Computed values

According to PBEsol, CdRhSr2N (P4/mmm, #123) ([001] axis strained uniaxially by +1%) has a volume of 22.2 Å³/atom. According to PET-OMat-S (machine-learned potential), FeCr2 (Fmmm, #69) has a volume of 11.4 Å³/atom. At the PBEsol level, Mn2FeAs (F-43m) (+2% biaxial strain in the (110) plane) (remark: doubtful) shows a volume of 11.4 Å³/atom. According to PBEsol, Mo8Nb (I4/mmm, #139) (+1% isotropic strain within the (001) plane) has a volume of 15.7 Å³/atom. At the PBEsol level, Sc4ZrTaCo6 (I4/mmm) shows a volume of 14.8 Å³/atom. According to MS-PBEl, Pd2S3 (R-3, #148) has a volume of 18.8 Å³/atom. According to r2SCAN, AgRu4MoNb2 (P4/mmm, #123) has a volume of 15.3 Å³/atom. At the PBEsol level, HfSb2 (Pnma, #62) shows a volume of 23.2 Å³/atom. In experiments on HfSb2 (Pnnm), the volume is 24.00 Å³/atom (diffraction). At the HSE06 level, GaBa2O3Br (P4/nmm, #129) (at a pressure of 3 GPa) shows a volume of 17.9 Å³/atom. According to SevenNet-0 (machine-learned potential), Ga7P5Sb2 (R3m, #160) has a volume of 22.9 Å³/atom. According to PBEsol, KBrCl6 (C2/m, #12) (remark: doubtful: it relaxed to a cell whose proportions differ from the given one's by over 8%) has a volume of 30.1 Å³/atom. According to r2SCAN, ordered Hf0.25Zr0.25Ti0.5O2 (P-42m, #111) has a volume of 10.5 Å³/atom. At the PET-OMAD-S (machine-learned potential) level, WAs2 (C2/m) (+1.6% biaxial strain in the (001) plane) shows a volume of 17.1 Å³/atom. At the PET-MAD-S 1.6 (machine-learned potential) level, Cu2WTi3 (P4/mmm, #123) shows a volume of 14.8 Å³/atom. At the r²SCAN+D3(BJ) level, C6H12N2PdS4 (P-1) (at 1.5 GPa) shows a volume of 10.0 Å³/atom. According to MS-B86bl, Cr3Ta3C2N4 (P3m1, #156) has a volume of 10.0 Å³/atom.